Computed values

## PaV31C31H in C2/m
r2SCAN results
formation energy per atom: -0.5 eV per atom

## Cu2ZnMo2O8 in P21/c
r2SCAN results
net spin moment: 0.0 Bohr magnetons per atom

## Na5InO4 in Pmmn, #59
r2SCAN results
mean atomic volume: 15 Å³ per atom

## (110) L21 Ru2VGe surface
r2SCAN results
remark: on (110), with the saddle 0.29 eV below the gas
DFT-r2SCAN reaction barrier for H2O dissociation starting from the free molecule and clean surface: 0.00 eV

## Ga5IrSi3O15 in P21/m, #11
HSE06 results
formation energy per atom: -2.1 eV per atom

## DyZnAsO in R-3m, #166, H_i
a hydrogen-like model (on r2SCAN's band mass) results
remark: a hydrogen-like estimate; 4f levels left out
acceptor ionisation energy (E_A − E_V): 0.02 eV
depth ΔE of the deepest defect level from the closer of E_c and E_v: 0.02 eV

## Be2GaPN4 in I-4, #82
HSE06 results
mean atomic volume: 9 Å³ per atom

## PbO in Pnma, #62
r2SCAN results
net spin moment: 0.0 Bohr magnetons per atom

## Ca7Ga16CrSe16S16 in P2, #3
r2SCANh results
remark: the magnetic order is undecided
largest atom-resolved magnetic moment: 3.55 Bohr magnetons
magnetic polarization J: 0.03 T

## Ruddlesden-Popper Ba2SnO4, Mn_Sn
the study of a defect (r2SCAN, against HSE06's band edges) results
E_form (mid-gap Fermi level, growth conditions favoring the defect): 0.21 eV

## AgCuMgSiTe3Se in Pc
r2SCAN+rVV10 results
incompressibility: 52 GPa

## CuZn22GaMo8N32 in Cm, #8
r2SCANh results
computed energy gap: 2.3 eV

## AuZnAl in F-43m, compare: mixture
BEEF-vdW results
BEEF-vdW formation energy: -0.206 eV per atom
BEEF-vdW ensemble standard deviation of the formation energy: 0.173 eV per atom
spread of ΔE = E − E(competing-phase mixture): 47 meV atom⁻¹
ensemble probability of stability against decomposition into its competing phases: 22 %

## La2Co5Ga2 in R-3m, #166
r2SCAN results
formation energy per atom: -0.1 eV per atom

## La16PtIr15O48 in P-1, #2
r2SCAN results
shear modulus G: 54 GPa
tensile modulus: 149 GPa

## HfTi12 in P-6, no spin
r2SCAN results
computed energy gap: 0.0 eV

## RhBi4 in Ia-3d
r2SCAN+rVV10 results
computed energy gap: 0.0 eV
expt.: RhBi4 (hexagonal): band gap = 0 eV (a metal, no gap)

## wulfenite (PbMoO4) in I41/a, #88
r2SCAN+rVV10 results
mean atomic volume: 15 Å³ per atom
expt.: volume = 14.88 Å³/atom (diffraction)

## NdTaO4 in P21/c, (012) surface
r2SCAN results
surface energy: 1.0 J m-2

## TaV4W17SnAs in I4mm, #107
r2SCAN results
computed energy gap: 0.0 eV

## CsRbC2O4 in Pmc21, #26
r2SCAN+rVV10 results
stabilisation energy of the self-trapped hole relative to the delocalised hole: 1.23 eV
hole polaron level depth (ε_pol − E_VBM): 3.11 eV

## (01-12) Ti3Os5Ge2 surface in R-3m, #166
r2SCAN results
remark: may be polar
surface energy: 3.0 J m-2

## Ir6Zn in I4/mmm, #139
r2SCAN results
crystallographic density D_x: 20.48 g/cc
E_compound − E_competing phases: 28 meV atom⁻¹
atomisation energy per atom: 6.36 eV per atom
N(E_F): 0.75 per eV per atom

## Fe5Ni3 in P4/mmm
r2SCAN results
formation energy per atom: 0.0 eV per atom

## Ac2NiN in Cmcm, #63
r2SCAN results
net spin moment: 0.0 Bohr magnetons per atom

## YAl(BO3)2 in Ibam, #72
r2SCAN results
formation energy per atom: -3.1 eV per atom

## AgPdF6 in P-1, #2
r2SCAN results
formation energy per atom: -1.4 eV per atom

## LaYB2O6 in P-1, site: Y
an estimate of Ce³⁺'s light (PBEsol ΔSCF and a learned potential's force constants) results
estimated Stokes shift of the Ce³⁺ emission: 0.11 eV
estimated FWHM of each of the two Ce³⁺ emission bands at 300 K: 141 meV

## Li4MgIn2SiTe4Se4 in P-42m, #111
r2SCAN+rVV10 results
net spin moment: 0.0 Bohr magnetons per atom

## Cs2SrBr4 in Cmce
HSE06 results
computed energy gap: 5.5 eV

## Ag3ZnO4 in R-3m
r2SCAN+rVV10 results
incompressibility: 64 GPa

## Ca10As2S7 in C2/m, #12
r2SCAN results
formation energy per atom: -2.2 eV per atom